Crystal & Symmetry & Case & Theory & Remark & Result & experiment \\
\hline
NaAlTe2 & P-3m1 & - & DFT (r2SCAN) & - & mean lattice thermal conductivity at 300 K 2.274 W/(m K); lattice thermal conductivity across the c axis at 300 K 2.816 W/(m K); lattice thermal conductivity along the c axis at 300 K 1.189 W/(m K); mean lattice thermal conductivity at 300 K with a single isotope of each element 2.298 W/(m K) & - \\
Cd3STe2 & Cmc21 & - & PET-OMAD-S (machine-learned potential) & - & mean lattice thermal conductivity at 300 K 3.267 W/(m K); mean lattice thermal conductivity at 300 K with a single isotope of each element 3.309 W/(m K) & - \\
c-Zr₃N₄ & I4̄3d & - & PET-OMat-S (machine-learned potential) & - & mean lattice thermal conductivity at 300 K 7.213 W/(m K); mean lattice thermal conductivity at 300 K with a single isotope of each element 7.317 W/(m K) & - \\
tetragonal Ga₂S₂Se & I4₁md & - & DFT (PBEsol) & - & mean lattice thermal conductivity at 300 K 2.861 W/(m K); lattice thermal conductivity across the c axis at 300 K 2.921 W/(m K); lattice thermal conductivity along the c axis at 300 K 2.739 W/(m K); mean lattice thermal conductivity at 300 K with a single isotope of each element 2.892 W/(m K) & - \\
trigonal ScNaS₂ & P3̄m1 & - & DFT (r2SCAN) & - & mean lattice thermal conductivity at 300 K 6.810 W/(m K); lattice thermal conductivity across the c axis at 300 K 8.697 W/(m K); lattice thermal conductivity along the c axis at 300 K 3.035 W/(m K); mean lattice thermal conductivity at 300 K with a single isotope of each element 6.838 W/(m K) & - \\
rhombohedral ordered Mg₀.₅Zn₀.₅Se & R3m & (0001) biaxial strain, ε = -3% & DFT (r2SCAN) & - & mean lattice thermal conductivity at 300 K 14.54 W/(m K); lattice thermal conductivity across the c axis at 300 K 15.27 W/(m K); lattice thermal conductivity along the c axis at 300 K 13.10 W/(m K); mean lattice thermal conductivity at 300 K with a single isotope of each element 15.45 W/(m K) & - \\
orthorhombic Zn₂MgSe₂Te & Cmc2₁ & - & PET-OMat-S (machine-learned potential) & - & mean lattice thermal conductivity at 300 K 7.641 W/(m K); mean lattice thermal conductivity at 300 K with a single isotope of each element 7.911 W/(m K) & - \\
tetragonal AlZn₂LiO₄ & I4̄2m & - & DFT (r2SCAN) & - & mean lattice thermal conductivity at 300 K 23.79 W/(m K); lattice thermal conductivity across the c axis at 300 K 23.53 W/(m K); lattice thermal conductivity along the c axis at 300 K 24.29 W/(m K); mean lattice thermal conductivity at 300 K with a single isotope of each element 25.88 W/(m K) & - \\
rhombohedral Zn₆S₅Se & R3m & - & PET-OMAD-S (machine-learned potential) & - & mean lattice thermal conductivity at 300 K 17.75 W/(m K); lattice thermal conductivity across the c axis at 300 K 18.70 W/(m K); lattice thermal conductivity along the c axis at 300 K 15.85 W/(m K); mean lattice thermal conductivity at 300 K with a single isotope of each element 18.90 W/(m K) & - \\
orthorhombic CdMg₂Se₃ & Cmc2₁ & - & DFT (PBEsol) & - & mean lattice thermal conductivity at 300 K 4.681 W/(m K); mean lattice thermal conductivity at 300 K with a single isotope of each element 4.802 W/(m K) & - \\
BC8 Si & - & at 1.5 GPa & DFT (PBEsol) & doubtful: two programs disagree under PBEsol; metallic, and in good metals electrons carry most of the heat; the lattice part leaves out scattering by electrons, so may be too high & mean lattice thermal conductivity at 300 K 14.17 W/(m K); mean lattice thermal conductivity at 300 K with a single isotope of each element 14.36 W/(m K) & Si (Ia-3) at ambient pressure: thermal conductivity = 20 W/(m K) (polycrystal, 300 K, measured total) \\
fluorite-type SrCl₂ & - & - & DFT (PBEsol) & - & mean lattice thermal conductivity at 300 K 2.855 W/(m K); mean lattice thermal conductivity at 300 K with a single isotope of each element 2.878 W/(m K) & thermal conductivity = 2.11 W/(m K) (ceramic, 300 K, hot-pressed, impure, corrected for 3 vol% TiO2 opacifier) \\
rhombohedral ordered MgS₀.₅Se₀.₅ & R3̄m & at 2.5 GPa & PET-OMAD-S (machine-learned potential) & - & mean lattice thermal conductivity at 300 K 6.959 W/(m K); lattice thermal conductivity across the c axis at 300 K 6.706 W/(m K); lattice thermal conductivity along the c axis at 300 K 7.465 W/(m K); mean lattice thermal conductivity at 300 K with a single isotope of each element 7.209 W/(m K) & - \\
rhombohedral ordered Cd₀.₅Zn₀.₅Te & R3m & - & PET-OMat-S (machine-learned potential) & - & mean lattice thermal conductivity at 300 K 3.855 W/(m K); lattice thermal conductivity across the c axis at 300 K 4.198 W/(m K); lattice thermal conductivity along the c axis at 300 K 3.170 W/(m K); mean lattice thermal conductivity at 300 K with a single isotope of each element 3.917 W/(m K) & Cd0.5Zn0.5Te (alloy, F-43m): thermal conductivity = 2.473 W/(m K) (295 K, photopyroelectric diffusivity and effusivity) \\
tetragonal Li₂RbBN₂ & I4/mmm & - & DFT (r2SCAN) & - & mean lattice thermal conductivity at 300 K 3.165 W/(m K); lattice thermal conductivity across the c axis at 300 K 3.681 W/(m K); mean lattice thermal conductivity at 300 K with a single isotope of each element 3.192 W/(m K) & - \\
spinel CdIn2O4 & Fd-3m & - & PET-MAD-S 1.6 (machine-learned potential) & - & mean lattice thermal conductivity at 300 K 12.66 W/(m K); mean lattice thermal conductivity at 300 K with a single isotope of each element 12.76 W/(m K) & - \\
chalcostibite CuSbS₂ & - & at 6 GPa & PET-OMat-S (machine-learned potential) & - & mean lattice thermal conductivity at 300 K 3.486 W/(m K); mean lattice thermal conductivity at 300 K with a single isotope of each element 3.502 W/(m K) & CuSbS2 (Pnma) at ambient pressure: thermal conductivity = 1.5 W/(m K) (300 K) \\
orthorhombic ordered Sn₀.₂₅Ge₀.₂₅Si₀.₅O₂ & Immm & - & DFT (r2SCAN) & doubtful & mean lattice thermal conductivity at 300 K 23.29 W/(m K); mean lattice thermal conductivity at 300 K with a single isotope of each element 24.13 W/(m K) & - \\
fergusonite YNbO4 & C2/c & - & PET-MAD-S 1.6 (machine-learned potential) & - & mean lattice thermal conductivity at 300 K 4.696 W/(m K); mean lattice thermal conductivity at 300 K with a single isotope of each element 4.698 W/(m K) & - \\
ScInAl2N4 & R-3m & at 7.5 GPa & PET-OMat-S+D3(BJ) (machine-learned potential) & - & mean lattice thermal conductivity at 300 K 17.01 W/(m K); lattice thermal conductivity across the c axis at 300 K 19.22 W/(m K); lattice thermal conductivity along the c axis at 300 K 12.59 W/(m K); mean lattice thermal conductivity at 300 K with a single isotope of each element 17.02 W/(m K) & - \\
Zn4SSe3 & P-4m2 & - & PET-MAD-S 1.6 (machine-learned potential) & - & mean lattice thermal conductivity at 300 K 16.52 W/(m K); lattice thermal conductivity across the c axis at 300 K 17.30 W/(m K); lattice thermal conductivity along the c axis at 300 K 14.97 W/(m K); mean lattice thermal conductivity at 300 K with a single isotope of each element 17.31 W/(m K) & - \\
hexagonal LiO & P6̄2m & at 9 GPa & DFT (r2SCAN) & - & mean lattice thermal conductivity at 300 K 14.92 W/(m K); lattice thermal conductivity across the c axis at 300 K 14.15 W/(m K); lattice thermal conductivity along the c axis at 300 K 16.45 W/(m K); mean lattice thermal conductivity at 300 K with a single isotope of each element 15.04 W/(m K) & - \\
hexagonal ordered Ge₀.₂₅Si₀.₇₅ & P6̄m2 & - & PET-MAD-S 1.6 (machine-learned potential) & - & mean lattice thermal conductivity at 300 K 78.20 W/(m K); lattice thermal conductivity across the c axis at 300 K 90.13 W/(m K); lattice thermal conductivity along the c axis at 300 K 54.32 W/(m K); mean lattice thermal conductivity at 300 K with a single isotope of each element 90.02 W/(m K) & Ge0.25Si0.75 (alloy, amorphous): thermal conductivity = 0.76 W/(m K) (film, differential 3-omega), thermal conductivity = 0.76 W/(m K) (298 K, cross-plane, sputtered film) \\
orthorhombic ordered Sn₀.₅Si₀.₅O₂ & Cmmm & -1% uniaxial deformation along [001] & PET-OMat-S (machine-learned potential) & - & mean lattice thermal conductivity at 300 K 27.59 W/(m K); mean lattice thermal conductivity at 300 K with a single isotope of each element 28.68 W/(m K) & - \\